Simulation summary

- SrLaNiRuO6 (Pc, No. 7): r2SCAN+rVV10 modulus of elasticity in shear 72 GPa, Young's modulus 189 GPa
- CaSO4 (I41/a): r2SCAN cell volume per atom 11.4 Å^3/atom; vs experiment: CaSO4 (Cmcm): volume = 12.76 Å³/atom (diffraction)
- Hg2CdTe3 (Cc, No. 9): r2SCAN+rVV10 formation enthalpy -0.28 eV atom⁻¹
- layered antiperovskite Li7O2Br3 (I4/mmm): diffusion Monte Carlo on cohesion (with LDA's fixed nodes) DMC atomization energy per atom 3.65 eV atom⁻¹
- BiInO3 (Pna21), gap: HSE06, wavelength: 589, thickness: 500: r2SCAN with spin-orbit coupling, by independent particles and with the shift to HSE06's gap, at 589 nm real part of the refractive index at 589 nm including spin-orbit effects (provided the direct gap exceeds the photon energy) 2.42, birefringence Δn at 589 nm for a photon energy below the direct gap with spin-orbit coupling included 0.096
- Fe3Al2 (R-3m, No. 166): r2SCAN formation enthalpy -0.10 eV atom⁻¹
- Sr2CoO4 (I4/mmm): r2SCAN (remark: the magnetic order is undecided) maximum atomic magnetic moment μ_max 1.69 μB, saturation magnetization 0.26 T, absolute value of the spin polarization at EF 66 %, energy of the lowest non-ferromagnetic order relative to the ferromagnetic state 0.0 meV per magnetic atom
- Cs2LiBiF6 (Fm-3m, No. 225): r2SCAN cell volume per atom 17.6 Å^3/atom
- TbOsB2 (Pnma): r2SCAN (remark: 4f moments left out) magnetic moment per atom 0.00 μ_B/atom
- Fe3Pd4Cu (P4/mmm, No. 123): r2SCAN calculated density 10.03 g/cm3, formation energy ΔEcp relative to the most competing phases 23 meV per atom, cohesive energy 4.41 eV atom⁻¹, DOS at the Fermi level 0.59 per eV per atom
- Zr5Ir3H (P63/mcm, No. 193): r2SCAN formation enthalpy -0.80 eV atom⁻¹
- TiVO3 (R-3, No. 148): r2SCAN calculated density 4.74 g/cm3, formation energy ΔEcp relative to the most competing phases -29 meV per atom, cohesive energy 6.56 eV atom⁻¹
- Cu2NiTeO6 (Ibca, No. 73): r2SCAN+U+rVV10 formation enthalpy -1.06 eV atom⁻¹
- ordered ScIn0.5Al0.5 (Fm-3m, No. 225): the RPA on the bulk modulus (on r2SCAN's orbitals) RPA bulk modulus 76.8 GPa
- Hg2Cd2ZnSe5 (C2): r2SCAN+rVV10 calculated density 6.61 g/cm3, formation energy ΔEcp relative to the most competing phases 16 meV per atom, cohesive energy 2.48 eV atom⁻¹
- LiCrSi2O6 (C2/c, No. 15): the RPA on the spins' coupling (on r2SCAN+U's orbitals) (remark: too small to rank the orders) RPA energy difference ΔE = E(AFM) − E(FM) -2 meV per magnetic atom
- Hf5MnRu4 (P4/mmm): derived from VASP (r2SCAN) and from the RPA on formation and cohesion (on r2SCAN's orbitals) ΔEf(RPA) − ΔEf(DFT) 0.02 eV atom⁻¹
- tetragonal cesium azide: the RPA on formation and cohesion (on r2SCAN's orbitals) compound formation energy from RPA total energies -0.03 eV atom⁻¹; vs experiment: formation enthalpy = -0.026 eV/atom (298 K)
- Nb2CS MAX phase, compare: mixture: BEEF-vdW energy of formation ΔEf at the BEEF-vdW level -0.793 eV atom⁻¹, formation energy uncertainty from the BEEF-vdW ensemble 0.158 eV atom⁻¹, spread in the energy relative to the mixture of competing phases 22 meV per atom, share of ensemble functionals that energetically favor it over the mixture of competing phases 21 %
- Sc6Co2Ge (P-62m, No. 189), double counting: fixed, bands: pbesol, kelvin: 600: PBEsol+DMFT at 600 K with a fixed double counting, paramagnetic paramagnetic DMFT band gap 0.0 eV, DFT+DMFT mass enhancement factor 1.20, DMFT-calculated electronic heat capacity coefficient per f.u. 43.0 mJ/(mol K²), maximum single-axis long-lived local moment of the paramagnetic phase from DMFT 0.30 μB, highest DMFT-calculated instantaneous local moment along the quantization axis 1.48 μB
- MnCo (P4/mmm, No. 123): PBEsol modulus of elasticity in shear 166 GPa, Young's modulus 402 GPa
- anti-K2NiF4-type Ba4As2O: diffusion Monte Carlo on cohesion (with LDA's fixed nodes, against r2SCAN+rVV10) cohesive energy correction ΔE_coh from diffusion quantum Monte Carlo -0.34 eV atom⁻¹
- ZnInPS (R3m, No. 160): HSE06 calculated min. direct gap 1.70 eV
- Mg2Pt4Si3 (Cmce, No. 64): r2SCAN magnetic moment per atom 0.00 μ_B/atom
- (110)-oriented Co5Al4Si surface (P4/mmm, No. 123): r2SCAN electron work function 4.97 eV
- RbCuO2 (Cmcm, No. 63): HSE06 calculated energy gap 3.02 eV
- (010)-oriented TiTaSi surface (Fddd, No. 70): r2SCAN E_surf 2.54 J/m²
- (001)-oriented In2GeTe surface (I-42d, No. 122): r2SCAN E_surf 0.60 J/m²
- SrRh2H7 (I4/mmm): r2SCAN formation enthalpy -0.19 eV atom⁻¹
- EuIr2Si2 (I4/mmm, No. 139): r2SCAN cell volume per atom 17.1 Å^3/atom; vs experiment: volume = 16.78 Å³/atom (diffraction)
- Sr5Sn3 (I4/mcm, No. 140): r2SCAN calculated density 4.33 g/cm3, formation energy ΔEcp relative to the most competing phases 4 meV per atom, cohesive energy 3.09 eV atom⁻¹, DOS at the Fermi level 0.16 per eV per atom
- (001)-oriented tetraphosphorus decasulfide surface (P-1, No. 2): r2SCAN+D4 E_surf 0.10 J/m²